## Na2CdSnS4 (I-42m), (001) surface, 9.9 Å film
HSE06@PBE results
theoretical band-gap energy: 1.3 eV

## SrCaSi (Pnma, no. 62), (010) face, 7.3 Å film
DFT (PBEsol) results
E_vac − E_CBM: 2.9 eV

## Rb3TaO8 (I-42m, no. 121), neutral rubidium vacancy (8-fold site), 24-atom cell
DFT-LDA results
cell spin magnetic moment: 0.999 μ_B
largest single-site spin moment (m_max): 0.091 μ_B

## beta-lanthanum, substitutional cadmium atom, 1 in 27
PET-OMAD-S (machine-learned potential) results
substitution energy E_sub: -1.2 eV

## Na2SeO (P4/mmm, no. 123), neutral oxygen vacancy, 32-atom cell
DFT (PBE) results
remark: doubtful: the average over energy may be far from the value at the Fermi level itself, and can even change the other way
electronic DOS in a window of about ±0.4 eV centered on the Fermi energy: 0.476 states/eV per atom

## cesium lead bromide (I4/mcm, no. 140)
PET-OMAD-S (machine-learned potential) results
average volume per atom: 39 Å3/atom
expt.: CsPbBr3 (Pnma): volume = 39.66 Å³/atom (293 K, diffraction)

## zinc-blende InSb (F-43m), (110) surface, 7.0 Å film
DFT-LDA results
theoretical band-gap energy: 0.3 eV
expt.: bulk InSb (sphalerite, F-43m): band gap = 0.18 eV (at Γ)

## rutile molybdenum dioxide, (100) face, 11.7 Å film
DFT (PBE) results
⟨dNN⟩: 1.978 angstrom
film thickness t from the outermost nuclear positions: 11.37 angstrom
min. internuclear distance: 1.921 angstrom

## Sn3Ge4C (P-43m, no. 215)
DFT (PBEsol) results
electronic DOS in a window of about ±0.4 eV centered on the Fermi energy: 0.365 states/eV per atom
energy relative to the composition-weighted average of Sn3C5 and Sn3Ge5 in their P-43m forms: 145.0 meV atom⁻¹

## VNbAs2Br2 (Cm, no. 8), nanosheet, 1 layer
PBE+D3(BJ) results
⟨dNN⟩: 2.538 angstrom
separation of the outermost nuclei along the surface normal: 3.411 angstrom
a-axis length: 3.396 angstrom
lattice parameter b: 5.860 angstrom

## NaScZn4As4 (P-1, no. 2), neutral zinc-on-arsenic antisite (next to 1 Na, 2 Sc and 4 Zn), 30-atom cell, from the pure elements
revPBE results
remark: doubtful: it includes the strain energy of another functional's geometry
formation energy E_f: 2.1 eV

## Cd3Hg3SeS2Te3 (Cm, no. 8)
Stillinger-Weber (force field) results
average volume per atom: 30 Å3/atom

## tantalum dioxide (I41/amd, no. 141)
DFT (PBEsol) results
electronic DOS in a window of about ±0.2 eV centered on the Fermi energy: 0.225 states/eV per atom

## marcasite-type osmium diphosphide, (010) face, 14.7 Å film
HSE06 hybrid DFT results
ionization potential: 5.9 eV

## InAl5As6 (Cm, no. 8), neutral aluminum vacancy (site 4 of 5), 36-atom cell
revPBE+D3(BJ) results
theoretical largest energy gap near the Fermi level: 1.203 eV
theoretical gap between the highest occupied and lowest unoccupied levels: 0.000 eV

## Al3P2As (I-4m2, no. 119), (100) face, 9.9 Å film
DFT (PBEsol) results
remark: doubtful: it includes the strain energy of another functional's geometry
surface energy per unit area: 0.9 J/m2